Calculated properties

With r2SCAN, we obtain for Ta<sub>4</sub>Ru<sub>5</sub>Zn (P4/mmm) a volume of 15.3 Å³/atom.
Calculations on LaY<sub>5</sub>As<sub>3</sub>P<sub>3</sub> (Cm) with PET-MAD-S 1.6 (machine-learned potential) yield a volume of 24.6 Å³/atom.
When KSmF4 (Pnma) is measured, the volume is 15.10 Å³/atom (diffraction). Calculations on KSmF<sub>4</sub> (Pnma) with SevenNet-l3i5+D3(BJ) (machine-learned potential) yield a volume of 14.8 Å³/atom.
With PET-OMat-S (machine-learned potential), we obtain for Cd<sub>2</sub>Ge<sub>2</sub>PBiAs<sub>2</sub> (C2) a volume of 27.7 Å³/atom.
With PBEsol, we obtain for ordered Zr<sub>0.5</sub>Ti<sub>0.5</sub>Ge<sub>0.5</sub>Si<sub>1.5</sub> (C2) a volume of 15.5 Å³/atom.
Calculations on TaRu<sub>5</sub>Si<sub>4</sub> (P4/mmm) with PBEsol yield a volume of 12.9 Å³/atom.
With r2SCAN+SOC, we obtain for La6PdIn2 (P-62m) a volume of 31.9 Å³/atom.
Calculations on ordered Ba<sub>0.5</sub>Sr<sub>0.5</sub>SnO<sub>2</sub> (Pmm2) with r2SCAN yield a volume of 22.8 Å³/atom.
Calculations on Si<sub>4</sub>CSn<sub>2</sub>Ge (Cm) with r2SCAN yield a volume of 20.8 Å³/atom.
Calculations on Hf2TiO6 (P42/mnm) with r2SCAN+D3(BJ) yield a volume of 11.7 Å³/atom.
Calculations on ZrRh<sub>5</sub>In<sub>4</sub> (P4/mmm) with PBEsol yield a volume of 16.5 Å³/atom.
Calculations on LaNiSiN (P4/nmm) with PBEsol yield a volume of 14.9 Å³/atom.
Calculations on Pt<sub>2</sub>Co<sub>3</sub>Ni<sub>2</sub>Al<sub>7</sub> (P2/m) with PBEsol yield a volume of 12.3 Å³/atom.
With PBEsol, we obtain for ordered LiBr<sub>0.5</sub>I<sub>0.5</sub> (Cm) a volume of 27.9 Å³/atom.
With optPBE-vdW, we obtain for Ta4VPd (Amm2) a volume of 17.0 Å³/atom.
Calculations on Pt<sub>3</sub>Ir<sub>2</sub>Al (Cmmm) with PBEsol yield a volume of 14.5 Å³/atom.
Measurements on ZrN (Fm-3m) find a volume of 11.99 Å³/atom (diffraction). Calculations on B1 ZrN with SevenNet-l3i5 (machine-learned potential) yield a volume of 12.3 Å³/atom.
With r2SCAN, we obtain for HfCo<sub>2</sub>BSi (I4mm) a volume of 11.5 Å³/atom.
Calculations on Al<sub>2</sub>SSe<sub>2</sub> (Imm2) with HSE06 yield a volume of 24.5 Å³/atom.
With PBEsol, we obtain for RuRh<sub>2</sub>Co (P4/mmm) a volume of 12.8 Å³/atom.
Calculations on Ru<sub>2</sub>Co (P-3m1) with r2SCAN (remark: doubtful) yield a volume of 12.9 Å³/atom.
Calculations on ordered Mg<sub>0.75</sub>Hg<sub>0.25</sub>Te<sub>0.5</sub>Se<sub>0.5</sub> (Cmm2) with HSE06 yield a volume of 30.4 Å³/atom.
With WC, we obtain for MgYScPd<sub>3</sub> (I4/mmm) a volume of 18.1 Å³/atom.
With r2SCAN, we obtain for ordered In<sub>0.4</sub>Ga<sub>0.4</sub>Al<sub>0.2</sub>N (C2) a volume of 12.7 Å³/atom.